Q: What does HSE06+D3 give for Ti₃O₃N₂ [Cmcm, orthorhombic]?
A: The average volume per atom is 11.1 Å³ per atom.

Q: What does r²SCAN give for LaNiCuGe₂ [P4/nmm, tetragonal]?
A: The average volume per atom is 17.5 Å³ per atom.

Task: estimate the r²SCAN result for V₁₂O₂₉ [C2/m, monoclinic].
Answer: average volume per atom 12.1 Å³ per atom

Task: estimate the r²SCAN result for Ca₃Au₂Ge₃ [Cmcm, orthorhombic].
Answer: average volume per atom 22.1 Å³ per atom

In experiments on ZnGeP2 (I-42d), the volume is 20.05 Å³/atom (diffraction).
Q: What does HSE06+D3 give for chalcopyrite zinc germanium phosphide [I4̄2d, tetragonal]?
A: The average volume per atom is 19.4 Å³ per atom.

Task: estimate the r2SCAN+rVV10 result for MAX-phase Ti₂GaN.
Answer: average volume per atom 12.8 Å³ per atom

Q: What does r²SCAN give for GdB₂C₂ [P4/mbm, tetragonal]?
A: The average volume per atom is 10.5 Å³ per atom.

In experiments on MgSO4 (Cmcm), the volume is 11.03 Å³/atom (300 K, diffraction).
Q: What does r2SCAN+rVV10 give for MgSO4 [Cmcm]?
A: The average volume per atom is 10.8 Å³ per atom.

Q: What does r2SCAN+U give for Zn₂CoV₂O₈ [Cmce, orthorhombic]?
A: The average volume per atom is 11.1 Å³ per atom.

Q: What does r²SCAN give for Ba₄Nb₂O₉ [P6̄, hexagonal]?
A: The average volume per atom is 17.4 Å³ per atom.

Q: What does r2SCAN+D4 give for I-Cu2WS4 [I-42m]?
A: The average volume per atom is 21.2 Å³ per atom.

Experimentally, KCoO2 (P4/nmm) has a volume of 14.36 Å³/atom (diffraction).
Task: estimate the r2SCAN+U result for KCoO2 [P63/mmc].
Answer: average volume per atom 11.0 Å³ per atom

In experiments on LaVO3 (Pnma), the volume is 12.11 Å³/atom (diffraction).
Task: estimate the r²SCAN result for lanthanum vanadite (LaVO₃) [Pnma, orthorhombic].
Answer: average volume per atom 12.0 Å³ per atom

Q: What does r²SCAN give for VNi₁₅Al₄ [P4/mmm, tetragonal]?
A: The average volume per atom is 10.9 Å³ per atom.

Experiment gives Ca2SiO4 (P21/c) a volume of 12.37 Å³/atom (diffraction).
Task: estimate the r2SCAN0 result for K2NiF4-type dicalcium silicate.
Answer: average volume per atom 10.4 Å³ per atom

Q: What does HSE06+D3 give for InGa₂Sb₃ [Cc, monoclinic]?
A: The average volume per atom is 29.4 Å³ per atom.

Q: What does r²SCAN give for Cr8O21 [P1]?
A: The average volume per atom is 13.9 Å³ per atom.

Q: What does r2SCAN+rVV10 give for ordered Hg₀.₂₅Cd₀.₇₅Te [P4̄3m, cubic]?
A: The average volume per atom is 34.6 Å³ per atom.

Task: estimate the r²SCAN result for calcium ferrite (CaFe₂O₄).
Answer: average volume per atom 10.6 Å³ per atom

Q: What does r²SCAN give for CsGeTaSe₃S₂ [P1̄, triclinic] (NSP calculation)?
A: The average volume per atom is 29.5 Å³ per atom.

Q: What does r²SCAN give for SnNb₅Se₈ [C2/m, monoclinic]?
A: The average volume per atom is 21.0 Å³ per atom.

Q: What does r²SCAN give for ordered Hf₀.₅Zr₂.₅Si₂ [Amm2, orthorhombic]?
A: The average volume per atom is 18.6 Å³ per atom.

Task: estimate the r²SCAN result for GaRuO₄ [P2₁/c, monoclinic].
Answer: average volume per atom 10.3 Å³ per atom

Task: estimate the r2SCAN+rVV10 result for Tb₂OCl₃ [C2/m, monoclinic].
Answer: average volume per atom 21.8 Å³ per atom